DFT results

[PW91] Cu2WS2Se2, two-dimensional crystal, -1.6% equibiaxial in-plane strain (remark: doubtful): ionization energy = 5.44 eV
[PET-OMat-S (machine-learned potential)] BiRuO3 (R3c, no. 161): bulk modulus = 145 GPa
[GFN1-xTB (tight binding)] rock-salt PbSe (Fm-3m), -1% biaxial strain in the (111) plane: energy relative to the unstrained cell = 1.429 meV/atom, mean in-plane stress, positive in tension = -0.895 GPa
[GGA-PBE] AgInSeS (I2_12_12_1, no. 24), under biaxial strain of +2% in the (010) plane: energy relative to the unstrained cell = 2.634 meV/atom, mean in-plane stress, positive in tension = 0.795 GPa
[SevenNet-0 (machine-learned potential)] LaLuO3 (P3m1, no. 156): volume = 14.8 Å³/atom
[MACE-MPA-0 (machine-learned potential)] CaB6 (Pm-3m, no. 221): longitudinal speed of sound in a polycrystal = 9.513 km/s, transverse speed of sound in a polycrystal = 4.779 km/s, elastic Debye temperature = 739.2 K; vs observed: Debye temperature 1085 K
[GGA-PBE] MoSn3S8 (R-3m, no. 166), under biaxial strain of -3.6% in the (11-20) plane: strain normal to the (11-20) plane = 2.681 %
[MACE-MPA-0 (machine-learned potential)] MgCd2HgSe4 (Pmm2, no. 25): bulk modulus = 40 GPa
[GGA-PBE] GeBi2S2Te2, two-dimensional crystal: calculated band gap = 0.81 eV
[GGA-PBEsol] Ge5SiN8 (I-4, no. 82), under biaxial strain of -2.4% in the (001) plane (remark: doubtful): hole mass (harmonic mean over directions) = 1.520 m_e
[GGA-PBEsol] PbAl2HfO6 (P4/mmm), at 2 GPa: lattice constant a = 3.675 Å, lattice constant c = 7.416 Å, density = 8.881 g/cm³, mean distance to the nearest neighbour = 1.977 Å, shortest distance from Hf to its first shell of neighbours = 2.424 Å, longest distance from Hf to its first shell of neighbours = 2.599 Å
[SevenNet-0 (machine-learned potential)] MgSnSeTe (Ima2, no. 46): energy of formation = -0.57 eV/atom
[HSE06@PBE] BaPbZr2O6 (Cm, no. 8): calculated band gap = 5.06 eV
[GGA-PBEsol] Ti2NbMo3 (Cmmm, no. 65), under biaxial strain of +2.4% in the (001) plane: lattice constant a = 3.244 Å, lattice constant b = 4.681 Å, lattice constant c = 12.67 Å, density = 8.227 g/cm³, mean distance to the nearest neighbour = 2.646 Å, shortest distance from Ti to its first shell of neighbours = 2.617 Å
[GGA-PBEsol] W2MoSi6 (C222, no. 21), under biaxial strain of +2% in the (001) plane (remark: without LO-TO splitting): top optical phonon = 422 cm-1
[PBE+D3(BJ)] HfZrS2Se2 (P-3m1, no. 164): lattice constant a = 3.667 Å, lattice constant c = 11.82 Å, density = 5.933 g/cm³, mean distance to the nearest neighbour = 2.611 Å, shortest distance from S to its first shell of neighbours = 2.551 Å, longest distance from S to its first shell of neighbours = 2.551 Å
[r²SCAN] Bi2RuFeO6 (R3, no. 146): net moment = 0.60 μB/atom
[GGA-PBE] Nb2VRe (P2/m) (remark: doubtful: it includes the strain energy of another functional's geometry): energy of formation = -0.11 eV/atom
[GGA-PBEsol] zincblende SiGe, under biaxial strain of +0.8% in the (110) plane: density = 3.890 g/cm³, mean distance to the nearest neighbour = 2.404 Å, shortest distance from Ge to its first shell of neighbours = 2.404 Å, longest distance from Ge to its first shell of neighbours = 2.413 Å, strain normal to the (110) plane = -0.360 %
[rigid-ion Morse (force field)] Ba3Ti2SnO9 (Cmmm, no. 65), shear strain of +1.12% between the [010] and [100] directions: energy relative to the unstrained cell = 0.292 meV/atom, shear stress = 0.632 GPa
[PW91] CsRb (P4/mmm, no. 123): volume = 102.3 Å³/atom
[r²SCAN] MgLaYO4 (I4mm, no. 107), pressure: 6 GPa: volume = 12.3 Å³/atom
[HSE06+D3(BJ)] Cd2STe (P3m1): calculated smallest direct gap = 0.905 eV
[LDA] Ni3Sb (Pm-3m): volume = 12.0 Å³/atom; vs observed: Ni3Sb (Pmmn): volume 13.02 Å³/atom (diffraction)